When Ba3V2O8 (space group R-3m) is calculated with HSE06 (remark: the highest of several in any direction), the LO phonon frequency at Γ is 961 cm⁻¹. When K2Mg(CO3)2 (space group R-3m) is calculated with r2SCAN0, the G_iso is 29.4 GPa, the effective isotropic Young modulus Y is 76.8 GPa, the Poisson coefficient ν in the isotropic approximation is 0.306, the elastic tensor component C11 is 186 GPa, the elastic tensor component C12 is 56.9 GPa and the elastic tensor component C13 is 32.2 GPa. We ran vdW-DF-cx on rutile-type MnF2 (remark: in its own antiferromagnetic order) and found that its total magnetic moment per atom is 0.00 Bohr magnetons per atom. As measured, Cu3PS4 (Pmn21) has a volume of 17.52 Å³/atom (diffraction). We ran rVV10 on enargite-type Cu3PS4 and found that its V/N is 17.9 A^3/atom.